First-principles data

SnCa6O8 (Fm-3m), at 3 GPa; PET-OMat-S+D3(BJ) (machine-learned potential); orientation-averaged phonon thermal conductivity at room temperature: 10.11 W m-1 K-1; lattice thermal conductivity (κxx + κyy + κzz)/3 at room temperature with one isotope per element: 10.28 W m-1 K-1
SbAlB2P4 (Pm), on the lattice of GaAlB2P4; r²SCAN (remark: without LO-TO splitting); highest Γ-point phonon frequency: 723 cm⁻¹
Sn2RbCsO3 (R-3m), at 1.5 GPa; PBEsol; calculated Eg^dir: 0.798 eV
InCoPtSc (F-43m); r²SCAN; formation enthalpy: -0.71 eV atom⁻¹
GaFe3 (Immm), +1% uniaxial strain along [010]; PBEsol+DMFT; max. long-lived d moment (PM state): 1.814 μB; largest instantaneous d-shell magnetic moment: 2.353 μB
Zn4Cd3S6Se (R3m); PBEsol; single-crystal elastic constant C13: 45.37 GPa; single-crystal elastic constant C33: 122.3 GPa; single-crystal elastic constant C44: 21.12 GPa; Voigt-Reuss-Hill Poisson ratio ν_VRH: 0.338; polycrystalline longitudinal sound velocity: 4.608 km s⁻¹; vt (polycrystal): 2.279 km s⁻¹
high-pressure clinoenstatite (MgSiO3) (C2/c), -1.5% biaxial strain in the (001) plane; MS1; volume per atom: 10.0 Å3/atom; vs observed: unstrained MgSiO3 (Pbca): volume = 10.43 Å³/atom (diffraction)
V3Re2WP6 (P-31m); SevenNet-l3i5 (machine-learned potential); volume per atom: 13.4 Å3/atom